Computed values

| Crystal | Space group | System | Functional | Remark | Result | experimental value |
|---|---|---|---|---|---|---|
| hexagonal La3Y2Sn3 | P6_3/mcm, #193 | neutral yttrium vacancy, relative to the pure elements, supercell of 32 atoms | SCAN+rVV10 | doubtful: it includes the strain energy of another functional's geometry | formation enthalpy 1.98 eV | - |
| arsenopyrite-type FeAsSe | - | - | SevenNet-l3i5 (machine-learned potential) | - | atomic volume 16.0 Å³ per atom | - |
| triclinic BaCoP2O7 | P-1, #2 | phosphorus-site silicon (site 1 of 2), 1-in-12 replacement | GGA-PBEsol | - | total spin magnetic moment of the cell 19 μ_B; maximum site-projected spin moment 2.613 μ_B | - |
| orthorhombic CsRbMgSn | Amm2, #38 | neutral magnesium vacancy, supercell of 32 atoms | DFT-LDA | doubtful: the moment doesn't fit the electron count, so bands are partly filled on this k-mesh | total spin magnetic moment of the cell 0.591 μ_B; maximum site-projected spin moment 0.305 μ_B | - |
| tetragonal Ba2SbTe5 | I4mm, #107 | antimony-site arsenic, 1-in-4 replacement | GGA-PBEsol | - | density of states N(E) averaged over approximately E_F ± 0.4 eV 0.263 states/eV per atom | - |
| trigonal Si2GeSn | P3m1, #156 | tin-site bismuth (next to 3 Ge and 1 Si), 1-in-12 replacement | r2SCAN+SOC | doubtful | substitution energy 1.12 eV | - |
| monoclinic HfZr2NbS8 | C2/m, #12 | two-dimensional structure, thickness 1 layer | DFT-LDA | - | work function φ 5.75 eV | - |
| tetragonal CuInSiTe4 | I-4, #82 | tellurium-site sulfur, 1-in-20 replacement | TM | doubtful: it includes the strain energy of another functional's geometry | substitution energy -0.63 eV | - |
| triclinic Y3RhGe3 | P-1, #2 | neutral germanium vacancy (next to 1 Ge, 1 Rh and 7 Y), relative to the pure elements, supercell of 28 atoms | PET-MAD-S 1.6 (machine-learned potential) | - | formation enthalpy 2.83 eV | - |
| trigonal YF3(0001) slab | P-3c1, #165 | 10.4 Å thick film | SevenNet-l3i5 (machine-learned potential) | - | surface energy 0.46 J m-2 | - |
| hexagonal UPd2Al3 | P6/mmm, #191 | neutral uranium vacancy, relative to the pure elements, supercell of 36 atoms | SevenNet-0 (machine-learned potential) | not the ground state | formation enthalpy 1.46 eV | - |
| ScTiPt | P-62m | - | rVV10+SOC | - | E_form -0.81 eV/atom | - |
| tetragonal YZr2Zn | P4mm, #99 | neutral zirconium vacancy (next to 1 Y, 4 Zn and 8 Zr), relative to the pure elements, supercell of 32 atoms | HSE | doubtful: it includes the strain energy of another functional's geometry | formation enthalpy 2.10 eV | - |
| monoclinic BiSb3S2Te4 | Pm, #6 | - | TASK | doubtful | m_h* (harmonic average over directions) 0.173 m0 | - |
| hexagonal Sc6PtS2 | P-62m, #189 | - | GGA-PBEsol | - | ρ 5.313 g cm⁻³; average nearest-neighbour interatomic distance 2.726 Å; a-axis length 7.264 Å; c-axis length 3.618 Å; mean separation ⟨d⟩ between sulfur and its 9 closest neighbors 2.803 Å | - |
| orthorhombic In3AlAs3Sb | Pmm2, #25 | neutral antimony vacancy, relative to the pure elements, supercell of 32 atoms | GGA-PBEsol | - | formation enthalpy 2.75 eV | - |
| tetragonal SrCaIr2Si2 | P4mm, #99 | neutral iridium-on-silicon antisite (site 2 of 2), relative to the pure elements, supercell of 24 atoms | vdW-DF-cx | doubtful: it includes the strain energy of another functional's geometry | formation enthalpy 2.63 eV | - |
| monoclinic SiSe2 | P2_1/c, #14 | silicon-site palladium (site 2 of 2), 1-in-8 replacement | rVV10 | - | substitution energy 1.87 eV | - |
| rhombohedral FePt2Au | R-3m, #166 | - | r²SCAN | - | atomic volume 15.2 Å³ per atom | - |
| IrCo3Si2 | Pmc21 | - | r2SCAN+rVV10 | - | density of states N(E) averaged over approximately E_F ± 0.4 eV 0.587 states/eV per atom; spin polarisation near the Fermi level -38.56 %; maximum site-projected spin moment 1.401 μ_B | - |
| monoclinic Cs2Ga2As2O | C2/m, #12 | - | HSE | - | calculated minimum direct band gap 1.761 eV | - |
| orthorhombic ScAl3N4 | Amm2, #38 | nitrogen-site arsenic (next to 4 Al), 1-in-32 replacement | HSE | - | calculated largest energy gap near the Fermi level 3.059 eV; calculated ε(lowest unoccupied) − ε(highest occupied) 3.059 eV | - |
| monoclinic Ta7WC4 | Pm, #6 | neutral tantalum vacancy (site 3 of 7), relative to the pure elements, supercell of 24 atoms | r²SCAN | - | formation enthalpy 5.23 eV | - |
| tetragonal Ba2Pd3AuSn4 | P-4m2, #115 | neutral tin vacancy (site 1 of 3), supercell of 30 atoms | r²SCAN | - | density of states N(E) averaged over approximately E_F ± 0.4 eV 0.544 states/eV per atom | - |
| α-SnSe | - | two-dimensional structure, thickness 1 layer | MS2 | - | electron affinity 3.35 eV | SnSe (orthorhombic (GeS-type, Pnma)): electron affinity 4.03 eV ((100) face, photoemission plus optical absorption) |
| Ti4TlIn3Sn4 | Cm | - | GGA-PBEsol | - | density of states N(E) averaged over approximately E_F ± 0.4 eV 0.604 states/eV per atom | - |
| Al3In5P8 | C2/m | - | r²SCAN | - | mean separation ⟨d⟩ between aluminum and its 6 closest neighbors 2.616 Å; mean separation ⟨d⟩ between indium and its 6 closest neighbors 2.741 Å | - |
| trigonal Ga7AlP4As4 | P3m1, #156 | arsenic-site germanium (site 4 of 4), 25% Ge substitution | HSE | - | calculated ε(lowest unoccupied) − ε(highest occupied) 0.000 eV | - |
| orthorhombic CdHg2SeTe2(100) slab | Imm2, #44 | 6.8 Å thick film | GGA-PBEsol | - | surface energy 0.24 J m-2 | - |
| ReNi4 | I4/m | - | optB86b-vdW | - | calculated band-gap energy 0.00 eV | - |
| trigonal TeP2O6Cl2 | P-3, #147 | - | HLE16 | - | effective mass of electrons 2.96 m0 | - |
| cubic Ti6InBi | Pm-3, #200 | neutral bismuth-on-titanium antisite, supercell of 32 atoms | HSEsol | - | density of states N(E) averaged over approximately E_F ± 0.4 eV 0.933 states/eV per atom | - |